Calculations on ThNiSn [F-43m] with PBEsol yield an atomic volume of 22.9 Å³ per atom. Measurements on it find a volume of 23.31 Å³/atom (diffraction).
Calculations on Hf₂Si (dihafnium silicide) [I4/mcm, tetragonal] with PBEsol yield an atomic volume of 18.3 Å³ per atom.
Calculations on PdPtSi₂ [Pmc2₁, orthorhombic] (uniaxial strain ∥ [001]: +1%) with PBEsol yield an atomic volume of 14.8 Å³ per atom.
With PBEsol, we obtain for In2Ga3As5 [R3m] (+1.5% biaxial strain in the (0001) plane) an atomic volume of 25.4 Å³ per atom.
With LDA, we obtain for wurtzite indium phosphide [P6₃mc, hexagonal] an atomic volume of 24.8 Å³ per atom. In the lab, InP (F-43m) shows a volume of 25.27 Å³/atom (diffraction).
Calculations on PdPt₂IrSi₄ [Pm, monoclinic] (uniaxial strain ∥ [001]: -1.5%) with PBE yield an atomic volume of 15.0 Å³ per atom.
With LDA, we obtain for MoSeTe [P-6m2] (-2% biaxial strain in the (0001) plane) an atomic volume of 21.3 Å³ per atom.
With PBE, we obtain for MnNbN [I-4m2, tetragonal] an atomic volume of 12.4 Å³ per atom.
Calculations on HfN (hafnium nitride) [P6₃/mmc, hexagonal] with PBE yield an atomic volume of 11.8 Å³ per atom. Experiment gives HfN (Fm-3m) a volume of 11.53 Å³/atom (diffraction).
With LDA, we obtain for SnCdO2 [P4mm] an atomic volume of 16.1 Å³ per atom.
With PBE, we obtain for TiZrMg₂S₆ [R3, rhombohedral] (uniaxial strain ∥ [11-20]: -2%) an atomic volume of 20.2 Å³ per atom.
Calculations on GaAlAsP [Pmm2, orthorhombic] (+1.2% isotropic strain within the (010) plane) with GFN1-xTB (tight binding) yield an atomic volume of 22.5 Å³ per atom.
Calculations on PbSi₂C₃ [P3m1, trigonal] (pressure: 6 GPa) with PBE yield an atomic volume of 12.7 Å³ per atom.
Calculations on Al₂In₃P₅ [R3m, rhombohedral] (+1.2% isotropic strain within the (0001) plane) with MACE-MPA-0 (machine-learned potential) yield an atomic volume of 24.5 Å³ per atom.
Calculations on zinc-blende tungsten carbide with PBEsol yield an atomic volume of 12.7 Å³ per atom. As measured, WC (P-6m2) has a volume of 10.38 Å³/atom (diffraction).
Calculations on wurtzite CdTe [P63mc] (+0.5% biaxial strain in the (0001) plane) with SevenNet-0 (machine-learned potential) yield an atomic volume of 36.6 Å³ per atom. In experiments on unstrained CdTe (F-43m), the volume is 34.01 Å³/atom (diffraction).
With CHGNet 0.3.0+D3(BJ) (machine-learned potential), we obtain for Al₂SeS [P-6m2, hexagonal] (+2.4% isotropic strain within the (0001) plane) an atomic volume of 22.3 Å³ per atom.
Calculations on CuIr₂ [I4/mmm, tetragonal] with PBE yield an atomic volume of 13.9 Å³ per atom.
Calculations on ZrHfSe₄ [P2₁/m, monoclinic] (uniaxial strain ∥ [100]: -1%) with r2SCAN yield an atomic volume of 23.3 Å³ per atom.
Calculations on CuAu-ordered Ga2PAs [P-4m2] (+1% biaxial strain in the (001) plane) with GFN1-xTB (tight binding) yield an atomic volume of 23.4 Å³ per atom.
With PET-OMAD-S+D3(BJ) (machine-learned potential), we obtain for Mo₂W₂Se₇Te [Pm, monoclinic] (+1% isotropic strain within the (001) plane) an atomic volume of 19.6 Å³ per atom.
Calculations on Fe₂Y₂O₃S₃ [P-4m2, tetragonal] with CHGNet 0.3.0 (machine-learned potential) yield an atomic volume of 17.0 Å³ per atom.
With PBEsol, we obtain for Co₃Rh [P-6m2, hexagonal] an atomic volume of 11.3 Å³ per atom.
With MACE-MPA-0+D3(BJ) (machine-learned potential), we obtain for Al₄Te₂SeS [P3m1, trigonal] (pressure: 8 GPa) an atomic volume of 22.2 Å³ per atom.